DFT results

LuZrZnCd (I4/mmm) by HSE06 hybrid DFT (remark: without LO-TO splitting) -> highest optical phonon frequency at Γ 192 cm⁻¹
HgSbP (Cm), -1.6% strain applied along the [010] axis by r2SCAN+D3(BJ) (remark: without LO-TO splitting) -> highest optical phonon frequency at Γ 360 cm⁻¹
Mg₂PbSe₄ (I4̄2m) by DFT-LDA (remark: without LO-TO splitting) -> highest optical phonon frequency at Γ 304 cm⁻¹
YMoN₃ (Cmcm) by PET-OMAD-S (machine-learned potential) (remark: without LO-TO splitting) -> highest optical phonon frequency at Γ 921 cm⁻¹
MgMoSe₄ (C2/c), (010) plane strained biaxially by -1.5% by rVV10 (remark: without LO-TO splitting) -> highest optical phonon frequency at Γ 307 cm⁻¹
CaV₂O₆ (C2/m) by DFT (PBEsol) (remark: without LO-TO splitting) -> highest optical phonon frequency at Γ 998 cm⁻¹; vs experiment: highest zone-centre phonon = 958 cm⁻¹ (powder, Raman spectroscopy)
double perovskite CaHe₂ZrF₆ by r2SCAN meta-GGA (remark: without LO-TO splitting) -> highest optical phonon frequency at Γ 628 cm⁻¹
In₂Ga₃N₃As₂ (R3m) by r2SCAN meta-GGA (remark: without LO-TO splitting) -> highest optical phonon frequency at Γ 636 cm⁻¹
MgZnO₂ (Cmmm), (001) plane strained biaxially by -0.75% by DFT (PBEsol) (remark: without LO-TO splitting) -> highest optical phonon frequency at Γ 599 cm⁻¹
TaAu (P2₁/m), fixed VAu cell by DFT (PBEsol) (remark: without LO-TO splitting) -> highest optical phonon frequency at Γ 236 cm⁻¹
ScPSe₃ (P2₁/m) by PET-OMAD-S+D3(BJ) (machine-learned potential) (remark: without LO-TO splitting) -> highest optical phonon frequency at Γ 353 cm⁻¹
O (Cmcm) by rVV10 (remark: without LO-TO splitting) -> highest optical phonon frequency at Γ 1488 cm⁻¹
CoCuGa₂ (I4̄m2) by r2SCAN meta-GGA (remark: without LO-TO splitting) -> highest optical phonon frequency at Γ 238 cm⁻¹
BaPdBi2 (Cmcm) by DFT (PBEsol) (remark: without LO-TO splitting) -> highest optical phonon frequency at Γ 155 cm⁻¹
K2TeSe3 (Cc) by r2SCAN meta-GGA (remark: doubtful: it relaxed to a cell whose proportions differ from the given one's by over 8%; without LO-TO splitting) -> highest optical phonon frequency at Γ 231 cm⁻¹
ScSnTe (P4/nmm), (001) plane strained biaxially by -0.5% by DFT-LDA (remark: without LO-TO splitting) -> highest optical phonon frequency at Γ 204 cm⁻¹